DFT results

compound & symmetry & case & theory & remark & calculated E_g^dir [eV] & experimental value \\
\hline
Ba2SnTiO6 & P4/mmm & at 8 GPa & GGA-PBE & - & 3.035 & - \\
trigonal MgZnTe2 & P3m1, #156 & - & HSE06@PBE & - & 2.304 & - \\
tetragonal HfZr3O8 & P-4m2, #115 & - & PBE0@PBE & - & 6.860 & - \\
orthorhombic Al2TiO5 & Cmc2_1, #36 & +2% uniaxial strain along [010] & GGA-PBEsol & - & 3.263 & - \\
tetragonal SrSnZr2O6 & P4/mmm, #123 & at 4 GPa & GGA-PBE & - & 3.001 & - \\
tetragonal PbSrTi2O6 & P4mm, #99 & +1.5% uniaxial strain along [110] & GGA-PBE & - & 2.408 & - \\
trigonal B3NP2 & P3m1, #156 & +0.75% uniaxial strain along [11-20] & HSE06@PBE & - & 1.357 & - \\
monoclinic CdSnO2 & P2_1/m, #11 & at 3 GPa & HSE06@PBE & - & 1.424 & - \\
β-Si3N4 & - & at 9 GPa & GFN1-xTB (tight binding) & - & 5.476 & Si3N4 (Fd-3m) at ambient pressure: band gap 5.05 eV \\
wurtzite GaAs & - & - & GW (G0W0@PBE) & - & 0.576 & GaAs (zincblende, F-43m): band gap 1.4 eV \\
B1 PbSe & - & at 2 GPa & GW (G0W0@PBE) & - & 0.608 & PbSe (rocksalt, Fm-3m) at ambient pressure: smallest direct gap 0.29 eV (300 K) \\
orthorhombic LiHS & Pmc2_1, #26 & -3% uniaxial strain along [010] & GGA-PBE & - & 3.567 & - \\
CuI & P4/nmm & +2% uniaxial strain along [110] & LDA (VWN) & - & 1.283 & unstrained CuI (F-43m): band gap 2.95 eV \\
wurtzite ZnS & P63mc & -1% biaxial strain in the (0001) plane & GGA-PBEsol & - & 1.943 & unstrained ZnS (2H, P63mc): band gap 3.91 eV (2 K, gap at Gamma) \\
tetragonal InGa3Al2P6 & P-4m2, #115 & -3% biaxial strain in the (110) plane & GW (G0W0@PBE) & - & 1.743 & - \\
orthorhombic PbTiO3 & Amm2, #38 & - & HSE & - & 3.732 & - \\
WMoS4 & - & sheet & HSE06@PBE & - & 2.266 & - \\
tetragonal CsLiSnN2 & P-4m2, #115 & -0.5% biaxial strain in the (001) plane & GGA-PBEsol & - & 0.823 & - \\
trigonal InGa3Se3S & P3m1, #156 & - & DFT-LDA & - & 0.524 & - \\
rocksalt BaS & Fm-3m, #225 & - & GW (G0W0@LDA) & - & 3.776 & smallest direct gap 3.94 eV (NaCl type, single crystal, 2 K, direct gap at X point) \\
In3AlN4 & R3m & on the lattice of In3GaN4 & HSE & - & 1.055 & - \\
monoclinic MgZn3O4 & Cm, #8 & at 5 GPa & revPBE & - & 1.594 & MgZn3O4 (alloy, P63mc): band gap 3.83 eV (film, optical absorption) \\
β-BiI & - & - & HSE & - & 1.235 & band gap 0.12 eV (at 316 K, by angle-resolved photoemission, on a single crystal) \\
trigonal TiSiC2 & P3m1, #156 & - & GW (G0W0@PBE) & - & 1.751 & - \\
hexagonal GeSb4Te7 & P-3m1 & -2.4% biaxial strain in the (0001) plane & HSE06@PBE & doubtful: the step to a band edge, which was taken from another method's bands, may not hold here & 0.411 & - \\
cubic AlN & Fm-3m, #225 & - & HSEsol & - & 7.209 & AlN (F-43m): smallest direct gap 5.93 eV (film, spectroscopic ellipsometry) \\
Mn2SeTe & R-3m & +3.6% shear strain between [11-20] and [1-100] & GGA-PBE & - & 0.383 & Mn2SeTe (alloy, P63mc): band gap 2.7 eV (film, UV-visible optical transmission) \\
monoclinic ScGaAl2O6 & Cm, #8 & - & HSE06+D3(BJ) & - & 5.861 & - \\
MoO3 & - & free-standing 2D crystal, +0.75% biaxial strain in its plane & PBE0@PBE & - & 4.958 & - \\
tetragonal BaSrTi2O6 & P4/mmm, #123 & - & HSEsol & - & 3.261 & BaSrTi2O6 (alloy, Pm-3m): smallest direct gap 3.96 eV (film, optical transmittance) \\
Al3InN4 & Pm-3m & at 9 GPa & DFT-LDA & - & 3.644 & - \\
trigonal CdZnTe2 & P3m1, #156 & - & r²SCAN & - & 1.244 & - \\